Compound & Symmetry & System & Functional & Remark & Result & experiment \\
\hline
Ti$_{3}$C$_{2}$Si MAX phase & - & antimony on the silicon site, 1 in 8 & PET-OMat-S (machine-learned potential) & - & substitution energy 0.51 eV & - \\
Sc$_{2}$GeO$_{5}$ & C2/c & neutral oxygen monovacancy (site 7 of 8), 48-atom cell & DFT (PBEsol) & - & calculated widest gap near the Fermi level 3.021 eV; calculated gap between filled and empty levels 1.085 eV & - \\
Al$_{2}$Ga$_{6}$NP$_{7}$ & R3m & sulfur on the phosphorus site (site 3 of 7), 1 in 21 & hybrid DFT (HSE06) & doubtful: the k-mesh, or the interpolation on it, may be too coarse & calculated widest gap near the Fermi level 0.656 eV & - \\
LiZnCl3 & Cmc21 & Ga substituting for Zn, 1 in 6 & r²SCAN+D4 & doubtful: it includes the strain energy of another functional's geometry & substitution energy 1.85 eV & - \\
MoW$_{4}$Si$_{10}$ & Immm & - & DFT (PBEsol) & - & density of states within about 0.4 eV of the Fermi level 0.124 states/eV per atom & - \\
PtTi$_{2}$ (100) & I4/mmm & 11.0 Å film & EAM (force field) & - & surface energy 1.81 J/m² & - \\
ZrHfCN (11$\bar{2}$0) & P3m1 & 4.8 Å film & BEEF-vdW & - & density of states within about 0.2 eV of the Fermi level 0.556 states/eV per atom & - \\
Ca4AgCuN2 & Amm2 & (110) surface, 4.3 Å film & N12 & - & calculated band gap 0.00 eV & - \\
Mo$_{7}$W & R$\bar{3}$m & - & BEEF-vdW & - & density of states within about 0.4 eV of the Fermi level 0.675 states/eV per atom & - \\
Cu2ZnGaTe4 & I-42m & neutral Cu-on-Zn antisite, 32-atom cell, from the pure elements & DFT (r2SCAN) & - & formation energy 0.92 eV & - \\
VPO5 & - & neutral V vacancy in a sheet, 28-atom cell & r²SCAN+D3(BJ) & - & calculated gap between filled and empty levels 0.601 eV & - \\
Sn$_{2}$Pt$_{4}$YCa & P$\bar{6}$m2 & - & DFT (PBEsol) & - & bulk modulus 120 GPa & - \\
Pd$_{3}$Sb$_{2}$S$_{2}$ & I2$_{1}$3 & neutral sulfur monovacancy, 28-atom cell, from the pure elements & DFT (r2SCAN) & doubtful: the cells may differ in a second way, such as a distortion that only some of them made, so their differences needn't come from the stated change & formation energy 0.98 eV & - \\
AlGaCu$_{2}$Pd$_{2}$Zr$_{2}$ & P$\bar{4}$m2 & indium on the palladium site, 12.5% In & DFT (PBEsol) & - & density of states within about 0.4 eV of the Fermi level 0.319 states/eV per atom & - \\
ZrHfPb$_{2}$O$_{6}$ & R$\bar{3}$ & - & DFT (r2SCAN) & - & onset of strong absorption (10 per μm) 3.688 eV; reflectance at 589 nm 18.88 %; refractive index at 589 nm 2.537; extinction coefficient at 589 nm 0.000; refractive index at 193 nm 2.513; extinction coefficient at 193 nm 1.827 & - \\
AlGa$_{2}$AsSb$_{2}$ & Pm & neutral gallium monovacancy (site 4 of 4), 24-atom cell & DFT (r2SCAN) & - & mean outward shift of the defect site's first shell of neighbours -0.198 Å; largest shift of a host atom 0.281 Å & - \\
W$_{2}$TaHfSi$_{2}$ & Fmm2 & titanium on the tungsten site, 25% Ti & HSE12 & - & density of states within about 0.4 eV of the Fermi level 0.403 states/eV per atom & - \\
Cu2CdSiS4 & Pmn21 & Te substituting for Si, 1 in 4 & HSE03 & - & calculated widest gap near the Fermi level 1.224 eV; calculated gap between filled and empty levels 1.224 eV & undoped Cu2CdSiS4 (Pmn21): optical gap = 2.52 eV (at an unstated temperature, by diffuse reflectance spectroscopy) \\
Hf$_{3}$Ba$_{2}$O$_{8}$ & C2/m & - & SevenNet-0 (machine-learned potential) & - & lowest optical phonon at the zone centre (negative if imaginary) 77.74 cm⁻¹ & - \\
PtCr$_{3}$N & R$\bar{3}$m & - & DFT (r2SCAN) & not the ground state; doubtful & lattice constant a 5.384 Å; lattice constant c 6.596 Å & - \\
Pd$_{12}$Ca & P6/mmm & cobalt on the palladium site (10-fold site), 1 in 36 & DFT (r2SCAN) & - & density of states within about 0.4 eV of the Fermi level 1.234 states/eV per atom; spin polarisation near the Fermi level -14.61 %; largest spin moment on one atom 2.417 μB & - \\
Al$_{2}$GaP$_{2}$Sb (010) & Cm & 4.0 Å film & hybrid DFT (HSE06) & - & electron affinity 3.49 eV & - \\
Bi2Sb4S4Te5 & Cm & sheet, 2 layers & rVV10 & - & electron effective mass 0.12 electron masses & - \\
PaCl$_{4}$ (001) & I4$_{1}$/amd & 11.2 Å film & DFT (PBEsol) & - & largest spin moment on one atom 0.976 μB & - \\